Computed values

[DFT-r2SCAN] Na4CuTeO6 (C2/c, #15): computed bandgap = 1.58 eV
[DFT-HSE06] CuZn2AlSe4 (I-42m): computed bandgap = 2.19 eV
[DFT-HSE06] SiBr2F2 (C2/c, #15): computed bandgap = 6.25 eV
[DFT-r2SCAN] Ho3Pd7Si4 (C2/m, #12) (remark: 4f levels left out): computed bandgap = 0.00 eV
[r²SCAN+rVV10] Al2SbP (R3m): computed bandgap = 0.79 eV
[DFT-r2SCAN] NaPt3B (P6/mmm, #191): computed bandgap = 0.00 eV
[DFT-HSE06] Sr2Mg(AsO4)2 (P21/c, #14): computed bandgap = 5.58 eV
[DFT-HSE06] CuZn2GaS4 (I-42m, #121): computed bandgap = 2.58 eV
[DFT-HSE06] Rb2W2O7 (P21/c, #14): computed bandgap = 4.03 eV
[DFT-HSE06] Mg14HgCdO16 (P4/mmm, #123): computed bandgap = 2.89 eV
[HSEsol] olivine-type Cd2GeO4 (Pnma, #62): computed bandgap = 2.80 eV; vs experiment: band gap = 3.15 eV (indirect)
[DD-RSH-CAM with spin-orbit coupling] LaSbS3 (P21/c, #14): computed bandgap = 2.48 eV
[DFT-HSE06] Ba3Mo2O9 (R-3c, #167): computed bandgap = 4.36 eV
[DFT-r2SCAN] Y4CdS2 (Cmcm, #63): computed bandgap = 0.00 eV
[DFT-r2SCAN] Ba6Pt (Pnma, #62): computed bandgap = 0.00 eV
[DFT-r2SCAN] Hf2Fe3Co (P63/mmc, #194): computed bandgap = 0.00 eV
[r²SCANh] HfSn7O8(SO4)8 (P-1): computed bandgap = 4.77 eV
[DD-r²SCANH with spin-orbit coupling] Zn2TaN3 (Cmc21): computed bandgap = 3.76 eV; vs experiment: Zn2TaN3 (alloy, P63mc): band gap = 2.4 eV (film, UV-Vis absorption)
[DFT-r2SCAN] CeOs2RhB2 (Cmmm, #65): computed bandgap = 0.00 eV
[DFT-HSE06] KMgSbTe3 (P21/m, #11): computed bandgap = 1.48 eV
[r²SCANh] Heusler Fe2TiSi: computed bandgap = 1.72 eV; vs experiment: Fe2TiSi (full Heusler L2_1, Fm-3m): band gap = 0.4 eV (film, 300 K, optical absorption)
[DFT-r2SCAN] Zn6Ti36CN23 (Cm, #8), spin-restricted: computed bandgap = 0.00 eV
[DD-r²SCANH with spin-orbit coupling] ScSbS3 (Pnma, #62): computed bandgap = 2.25 eV
[DFT-HSE06] MnGe2Se4 (C2/m, #12): computed bandgap = 1.23 eV